Crystal & Space group & Case & Functional & Remark & Result & expt. \\
\hline
LiLuOF2 & Cmcm & - & r2SCAN & - & energy of formation -3.69 eV/atom & - \\
Mg3As2Cl12 & P3 & - & r2SCAN+rVV10 & - & strongest infrared line 251 cm⁻¹; strength of the strongest infrared line 1643 km/mol per formula unit; strength per volume of all the infrared lines 7.57 km/mol per Å³; share of the strongest infrared line in the strength of all 51 %; highest vibration at Γ, without the longitudinal shift 405 cm⁻¹ & - \\
SrThTi2O6 & Pmc21 & - & r2SCAN+U & - & energy of formation -3.51 eV/atom & - \\
KLaCuO2(CO3) & P4bm & - & r2SCAN & - & net moment 0.00 μB/atom & - \\
Li2MnGeO4 & Pmn21 & - & HSE06 & - & theoretical band gap 3.93 eV & - \\
Y2NbReN6 & R3 & - & r2SCAN & - & energy of formation -1.12 eV/atom & - \\
alpha-molybdenum trichloride & - & - & r2SCAN+U+rVV10 & - & largest atomic moment 2.13 μB; magnetisation 0.00 T; lead of parallel spins over the best other order -14 meV per magnetic atom & - \\
MgZn3Te4 & P-43m & - & r2SCAN & - & net moment 0.00 μB/atom & - \\
MgIn & Pmma & no spin & r2SCAN & - & energy of formation -0.12 eV/atom & - \\
Lu2HfO5 & P-1 & - & r2SCAN & - & electronic permittivity by r2SCAN 4.11 & - \\
Li6Ni5O5F6 & I4/mmm & - & r2SCAN+U & - & largest atomic moment 1.67 μB; magnetisation 0.00 T; lead of parallel spins over the best other order -258 meV per magnetic atom & - \\
BeMnSiO4 & I2_12_12_1 & - & r2SCAN+U & - & net moment 0.00 μB/atom & - \\
BaCaDy2Se4S & Cmcm & - & PBE & 4f moments left out & net moment 0.00 μB/atom & - \\
Sc2O2(SO4) & I222 & - & PBE0 & - & net moment 0.00 μB/atom & - \\
KI & Pm-3m & - & r2SCAN+rVV10 & - & volume 38.1 Å³/atom & KI (Fm-3m): volume = 44.09 Å³/atom (diffraction) \\
TaBrCl4 & Pmmn & - & r2SCAN+rVV10 & - & volume 31.6 Å³/atom & - \\
Na3LiPd2Hg2 & I-42d & - & r2SCAN & - & net moment 0.00 μB/atom & - \\
La4Eu3Rh4Te5 & R-3m & - & PBE & - & largest atomic moment 6.81 μB; magnetisation 0.51 T; size of the spin polarisation at Fermi level 84 %; lead of parallel spins over the best other order 7 meV per magnetic atom & - \\
Cs2HgSn & Cmcm & - & PBE & - & net moment 0.00 μB/atom & - \\
potassium tetrafluorocuprate(II) & P2_1/c & - & r2SCAN+rVV10 & - & volume 15.6 Å³/atom & K2CuF4 (I4/mmm): volume = 15.64 Å³/atom (diffraction) \\
inverse spinel copper cobaltite & Imma & - & r2SCAN & the magnetic order is undecided & largest atomic moment 2.35 μB; magnetisation 0.00 T & - \\
Mn5Fe2S8 & C2 & - & r2SCAN+rVV10 & - & density 3.44 g/cm³; cohesive energy 4.34 eV/atom & - \\
Ba2Pt & R-3m & - & r2SCAN+rVV10 & - & volume 44.4 Å³/atom & - \\
PbAl2Te4 & I422 & - & DD-r2SCANH with spin-orbit coupling & - & excess of the least direct gap over the band gap by DD-r2SCANH 0.07 eV & - \\